With HSE, we obtain for LuNb₂O₈Y (space group Cm) a calculated density of 5.345 g cm⁻³, a mean nearest-neighbour distance of 1.956 Å, a lattice constant a of 13.37 Å, a b-axis length of 3.954 Å, a c of 7.079 Å and a conventional-cell β of 106.4 °. With r²SCAN, we obtain for AgBr₆GeTl (space group P312) a calculated density of 4.795 g cm⁻³, a mean nearest-neighbour distance of 2.634 Å, a lattice constant a of 7.040 Å, a c of 6.973 Å and an average distance from the Br site to its first coordination shell of 2.511 Å. With GGA-PBEsol, we obtain for Ag₂In (space group Pmmn) a calculated density of 9.912 g cm⁻³, a mean nearest-neighbour distance of 2.819 Å, a lattice constant a of 2.971 Å, a b-axis length of 4.680 Å, a c of 7.967 Å and an average distance from the Ag site to its first coordination shell of 3.000 Å. With HSE, we obtain for CaO₆PtSrTi (space group I4̄) a calculated density of 6.658 g cm⁻³, a mean nearest-neighbour distance of 2.054 Å, a lattice constant a of 5.447 Å, a c of 7.846 Å, an average bond length from Sr to its 12 closest atoms of 2.753 Å and an average bond length from Ca to its 12 closest atoms of 2.747 Å. With r²SCAN+D3(BJ), we obtain for GaIn₅Se₆ (space group Cm) a calculated density of 5.403 g cm⁻³, a mean nearest-neighbour distance of 2.598 Å, a lattice constant a of 17.35 Å, a b-axis length of 3.963 Å, a c of 10.16 Å and a conventional-cell β of 100.4 °. Calculations on Mn₅SbTe₂ (space group I4/mmm) with rVV10 yield a calculated density of 7.150 g cm⁻³, a mean nearest-neighbour distance of 2.649 Å, a lattice constant a of 3.805 Å, a c of 20.91 Å and an average distance from the Mn site to its first coordination shell of 2.684 Å. Calculations on CoNi5Mg2C2 (space group I4/mmm) with GGA-PBEsol yield a calculated density of 6.610 g cm⁻³, a mean nearest-neighbour distance of 2.031 Å, a lattice constant a of 5.352 Å, a c of 7.456 Å, an average bond length from Co to its 2 closest atoms of 1.851 Å and an average bond length from Ni to its 2 closest atoms of 1.889 Å. With r²SCAN, we obtain for Co₃InN (space group Pm3̄m) a calculated density of 9.105 g cm⁻³, a mean nearest-neighbour distance of 2.068 Å, a lattice constant a of 3.820 Å and a ⟨d_NN⟩ (Co site, 2-fold coordination) of 1.910 Å. When it is measured, a = 3.854 Å (powder diffraction). With r²SCAN, we obtain for AlAs₃Ga₃N (space group Pmm2) a calculated density of 5.075 g cm⁻³, a mean nearest-neighbour distance of 2.299 Å, a lattice constant a of 3.814 Å, a b-axis length of 3.818 Å, a c of 10.67 Å and a ⟨d_NN⟩ (As site, 4-fold coordination) of 2.408 Å. With r²SCAN+D3(BJ), we obtain for SiSbSe3 (space group R-3) a calculated density of 4.875 g cm⁻³, a mean nearest-neighbour distance of 2.409 Å, a lattice constant a of 6.695 Å, a c of 20.36 Å and a mean shortest distance from Se to any other atom of 2.288 Å. With r²SCAN, we obtain for Al₆ScZr₂ (space group P6/mmm) a calculated density of 3.990 g cm⁻³, a mean nearest-neighbour distance of 2.709 Å, a lattice constant a of 7.689 Å, a c of 3.164 Å and a ⟨d_NN⟩ (Al site, 3-fold coordination) of 2.563 Å. Calculations on CInTiW (space group P6̄m2) with r²SCAN yield a calculated density of 10.20 g cm⁻³, a mean nearest-neighbour distance of 2.328 Å, a lattice constant a of 3.093 Å, a c of 14.09 Å and a ⟨d_NN⟩ (W site, 3-fold coordination) of 2.133 Å. With HSE, we obtain for BF₄Li (space group Cmcm) a calculated density of 2.318 g cm⁻³, a mean nearest-neighbour distance of 1.489 Å, a lattice constant a of 6.195 Å, a b-axis length of 7.215 Å, a c of 6.011 Å and a ⟨d_NN⟩ (Li site, 8-fold coordination) of 2.317 Å. Experiment gives BF4Li (P3121) a density of 1.967 g/cm³. With r²SCAN, we obtain for ordered In₀.₅Ga₀.₂₅Al₀.₂₅Sb (space group R3m) a calculated density of 5.255 g cm⁻³, a mean nearest-neighbour distance of 2.709 Å, a lattice constant a of 4.495 Å, a c of 44.06 Å and a ⟨d_NN⟩ (Sb site, 4-fold coordination) of 2.754 Å. Calculations on ordered Mg₀.₅Hg₀.₅Te₀.₇₅Se₀.₂₅ (space group Fmm2) with HSE yield a calculated density of 5.779 g cm⁻³, a mean nearest-neighbour distance of 2.700 Å, a lattice constant a of 9.079 Å, a b-axis length of 9.109 Å, a c of 12.67 Å and an average bond length from Te to its 4 closest atoms of 2.812 Å. Calculations on CdInTi₁₀ (space group C2/m) with r²SCAN yield a calculated density of 5.506 g cm⁻³, a mean nearest-neighbour distance of 2.868 Å, a lattice constant a of 8.358 Å, a b-axis length of 8.278 Å, a c of 6.499 Å and a conventional-cell β of 108.7 °. Calculations on ordered Na₀.₅Li₀.₅ZnI₃ (space group Cm) with r²SCAN yield a calculated density of 4.317 g cm⁻³, a mean nearest-neighbour distance of 2.686 Å, a lattice constant a of 19.45 Å, a b-axis length of 4.336 Å, a c of 8.580 Å and a conventional-cell β of 101.4 °. With r²SCAN, we obtain for HgIn₄P₄Se (space group R3m) a calculated density of 5.428 g cm⁻³, a mean nearest-neighbour distance of 2.545 Å, a lattice constant a of 4.196 Å, a c of 51.92 Å and a ⟨d_NN⟩ (P site, 4-fold coordination) of 2.555 Å. With r²SCAN, we obtain for ordered Sr₀.₅Ca₀.₅SnO₃ (space group Pmc2₁) a calculated density of 5.963 g cm⁻³, a mean nearest-neighbour distance of 2.130 Å, a lattice constant a of 8.006 Å, a b-axis length of 5.616 Å, a c of 5.712 Å and a ⟨d_NN⟩ (Sn site, 6-fold coordination) of 2.065 Å. With r²SCAN, we obtain for Ca₂LiNSe (space group P4/mmm) a calculated density of 3.228 g cm⁻³, a mean nearest-neighbour distance of 2.389 Å, a lattice constant a of 4.806 Å, a c of 4.010 Å and a ⟨d_NN⟩ (Se site, 12-fold coordination) of 3.219 Å. Calculations on MoNbSi₂ (space group Imm2) with r²SCAN yield a calculated density of 6.359 g cm⁻³, a mean nearest-neighbour distance of 2.512 Å, a lattice constant a of 3.292 Å, a b-axis length of 3.437 Å, a c of 11.31 Å and a ⟨d_NN⟩ (Si site, 6-fold coordination) of 2.549 Å. Calculations on Cl₂IIn (space group C2/m) with r²SCAN+D3(BJ) yield a calculated density of 3.589 g cm⁻³, a mean nearest-neighbour distance of 2.453 Å, a lattice constant a of 12.77 Å, a b-axis length of 7.006 Å, a c of 7.811 Å and a conventional-cell β of 124.1 °. Calculations on CaF₆LiSc (space group P3) with GGA-PBEsol yield a calculated density of 3.627 g cm⁻³, a mean nearest-neighbour distance of 2.139 Å, a lattice constant a of 5.621 Å, a c of 3.446 Å and a ⟨d_NN⟩ (Li site, 6-fold coordination) of 2.137 Å. With r²SCAN, we obtain for CaO₃V (space group R3̄c) a calculated density of 4.358 g cm⁻³, a mean nearest-neighbour distance of 1.996 Å, a lattice constant a of 5.327 Å, a c of 12.94 Å and a ⟨d_NN⟩ (V site, 6-fold coordination) of 1.899 Å. As measured, CaO3V (perovskite type, Pnma) has a density of 4.291 g/cm³ (X-ray cell volume). With r²SCAN, we obtain for Au₃Bi₂SbSn₆ (space group C2/m) a calculated density of 9.637 g cm⁻³, a mean nearest-neighbour distance of 2.902 Å, a lattice constant a of 7.423 Å, a b-axis length of 12.76 Å, a c of 7.141 Å and a conventional-cell β of 110.1 °. With GGA-PBEsol, we obtain for Fe₂La₂MnRhSi₄ (space group C222) a calculated density of 6.743 g cm⁻³, a mean nearest-neighbour distance of 2.456 Å, a lattice constant a of 5.721 Å, a b-axis length of 9.910 Å, a c of 5.732 Å and an average bond length from Rh to its 4 closest atoms of 2.350 Å. With r²SCAN, we obtain for Cd5S4Te (space group I-4m2) a calculated density of 5.000 g cm⁻³, a mean nearest-neighbour distance of 2.583 Å, a lattice constant a of 4.273 Å, a c of 29.75 Å and a ⟨d_NN⟩ (Cd site, 4-fold coordination) of 2.606 Å. Calculations on CdFe₂PSi (space group I4mm) with r²SCAN yield a calculated density of 6.947 g cm⁻³, a mean nearest-neighbour distance of 2.359 Å, a lattice constant a of 3.882 Å, a c of 8.982 Å and a ⟨d_NN⟩ (Cd site, 22-fold coordination) of 3.172 Å. Calculations on O₁₂PbSn₇ (space group P1) with r²SCAN yield a calculated density of 7.110 g cm⁻³, a mean nearest-neighbour distance of 2.094 Å, a lattice constant a of 5.452 Å, a b-axis length of 7.437 Å, a c of 7.795 Å and an average bond length from Pb to its 6 closest atoms of 2.205 Å. With r²SCAN, we obtain for AlGa₂Y₆Zn₃ (space group Immm) a calculated density of 5.442 g cm⁻³, a mean nearest-neighbour distance of 3.072 Å, a lattice constant a of 5.041 Å, a b-axis length of 7.157 Å, a c of 15.15 Å and an average bond length from Al to its 8 closest atoms of 3.112 Å. With r²SCAN, we obtain for InLiPtZr (space group F4̄3m) (biaxial ε_∥ = +1%, (001) plane) a calculated density of 9.748 g cm⁻³, a mean nearest-neighbour distance of 2.827 Å, a shortest In–neighbor distance in the first coordination shell of 2.827 Å, a longest In–neighbour distance in the first coordination sphere of 2.827 Å and an ε_⊥ (normal to the (001) plane) of -1.093 %. Calculations on HfTiNi2W2 (space group Imm2) with r²SCAN yield a calculated density of 12.83 g cm⁻³, a mean nearest-neighbour distance of 2.612 Å, a lattice constant a of 4.991 Å, a b-axis length of 4.998 Å, a c of 7.382 Å and an average bond length from Ni to its 6 closest atoms of 2.535 Å.